Computed values

We ran PBEsol on Rh and found that its density of states N(E) averaged over approximately EF ± 0.4 eV is 1.340 states/eV per atom, its free-carrier plasma energy averaged over all directions is 10.22 eV and its ρ × λ (directional average) is 3.220 10⁻¹⁶ Ω m². When it is measured, the plasma energy is 5.19 eV (from infrared Drude fit, optical). When Rh (Fm-3m) is measured, the product of resistivity and mean free path is 4.5 10⁻¹⁶ Ω m² (film, by Fuchs' model, Fuchs-Sondheimer fit of resistivity against thickness).
When an ultrathin sheet of MoSeTe is calculated with HSE06, the calculated energy gap is 1.9 eV.
We ran LDA on ordered Mo0.5W0.5GeSi (#12) (2 + 2 superlattice) and found that its density of states N(E) averaged over approximately EF ± 0.4 eV is 0.186 states/eV per atom.
When an ultrathin sheet of MoTe2 (two layers, parallel, Te over Te) is calculated with HSE06, the calculated direct gap Eg,dir is 1.611 eV.
When Co2Pt3PdNi2 (Pmm2) is calculated with EAM (force field), the Hill shear modulus is 61.25 GPa, the Young's modulus (Voigt–Reuss–Hill average) is 167.9 GPa and the maximum zone-centre vibrational frequency of the computational cell is 254.3 1/cm.
When a sheet of TaS2 (two layers, parallel, S over S) is calculated with rev-vdW-DF2, the density of states N(E) averaged over approximately EF ± 0.2 eV is 0.515 states/eV per atom and the binding energy per unit area between the two layers is 0.274 J/m².
When CaBrCl (#216) (1 + 1 superlattice) is calculated with r²SCAN, the volume per atom is 28 Å3/atom.
We ran HSE06@PBE on a sheet of WSSe (two layers, parallel, S over W) (remark: doubtful) and found that its E_vac − E_VBM is 4.5 eV.
When HfMoV2O8 (C222) (2 + 2 superlattice) is calculated with PBEsol, the net spin moment is 0.3 μB/atom.
We ran AM05 on Li2SrNb2O7 (#139) and found that its calculated energy gap is 1.4 eV.
We ran PBE+D3 on an ultrathin sheet of InSe (two layers, parallel, Se over a hollow) and found that its calculated direct gap Eg,dir is 1.102 eV.
We ran PBE0@PBE on ordered Ba0.5Sr0.5HfO3 (#225) and found that its calculated energy gap is 6.2 eV.
When InBPSb (P3m1) is calculated with PET-MAD-S 1.6 (machine-learned potential), the formation energy per atom is 0.0 eV atom⁻¹.
When Ga4N2AsP (#4) (2 + 2 superlattice) is calculated with PBEsol, the crystallographic density Dx is 5.441 g/cc, the average nearest-neighbor distance ⟨dNN⟩ is 2.068 Å, the lattice parameter a is 6.247 Å, the b-axis lattice constant is 5.747 Å, the c-axis length is 7.018 Å and the conventional unit cell angle β is 90.03 °.
We ran PBEsol on Pb3CdTe2Se2 (#11) (2 + 2 superlattice) and found that its directionally averaged hole effective mass (harmonic mean) is 0.163 m₀.
We ran PBE on ordered AlAs0.5P0.5 (#115) (4 + 4 superlattice) and found that its crystallographic density Dx is 2.995 g/cc, its average nearest-neighbor distance ⟨dNN⟩ is 2.429 Å, its lattice parameter a is 3.975 Å, its c-axis length is 22.44 Å, its mean P–neighbor distance (4 nearest neighbors) is 2.401 Å and its mean As–neighbor distance (4 nearest neighbors) is 2.464 Å.
We ran LDA on TaNbCN (#156) (2 + 2 superlattice) and found that its density of states N(E) averaged over approximately EF ± 0.4 eV is 0.494 states/eV per atom.
We ran PBE+D3(BJ) on an ultrathin sheet of PtSe2 (two layers, turned 180°, Se over Se) and found that its lattice parameter a is 3.703 Å, its average nearest-neighbor distance ⟨dNN⟩ is 2.516 Å, its vertical height h between the lowest and highest atoms is 8.896 Å and its distance between the centres of the two layers is 6.239 Å.
When an ultrathin sheet of BiSbSe3 is calculated with HSE06 (remark: doubtful), the electron affinity is 4.9 eV.
We ran PBEsol on In3AsSb2 (#156) and found that its density of states N(E) averaged over approximately EF ± 0.4 eV is 0.060 states/eV per atom.
We ran PBE on La2ScAlO6 (#123) (2 + 2 superlattice) and found that its average electron effective mass is 0.70 m₀.
When Ni3Sn2BiSb (Pm) (2 + 2 superlattice) is calculated with PBEsol, the mean Bi–neighbor distance (5 nearest neighbors) is 2.755 Å and the mean Sb–neighbor distance (5 nearest neighbors) is 2.621 Å.
When a sheet of Zn2PI (two layers, turned 180°, I over P) is calculated with WC, the calculated energy gap is 0.7 eV.
We ran r²SCAN on CsLuSeS (#11) (2 + 2 superlattice) and found that its volume per atom is 30 Å3/atom.